Formula, Symmetry, System, experiment, Theory, Remark, Result
ordered CaTe0.2Se0.8, Immm, -, -, GGA-PBEsol, -, atomic volume 26.4 Å³ per atom
Ti2MoAl5, Pmmm, -, -, r²SCAN, -, atomic volume 15.5 Å³ per atom
FeTeSe, Pmn21, -, -, GGA-PBEsol, -, bulk modulus K 122 GPa
antifluorite Li2O, -, "+2.4% biaxial strain in the (110) plane, other dimensions held", "unstrained Li2O (antifluorite, Fm-3m): highest zone-centre phonon 520 cm⁻¹ (powder, Raman spectroscopy)", AM05, without LO-TO splitting, ω_max(Γ) 509 cm⁻¹